| Crystal | Space group | measured | Method | Formation energy [eV/atom] |
|---|---|---|---|---|
| Rb2Li2PbO4 | C2/m | - | r2SCAN | -1.57 |
| LiMgRhCl6 | P2/c | - | r2SCAN | -1.56 |
| Ti3V2Si3 | P63/mcm | - | PBE | -0.76 |
| Sc6FeSb2 | P-62m | - | r2SCAN | -0.61 |
| TiVCo4Si2 | P4/mmm | - | r2SCAN | -0.58 |
| YOCl | R-3m | YOCl (P4/nmm): formation enthalpy -1005 kJ/mol (powder, 298 K, solution calorimetry in 4 N HCl) | r2SCAN+rVV10 | -3.50 |
| BaCoF4 | I41/a | - | PBE+U | -3.26 |
| Co2Si5O12 | I-4 | - | r2SCAN+U | -2.67 |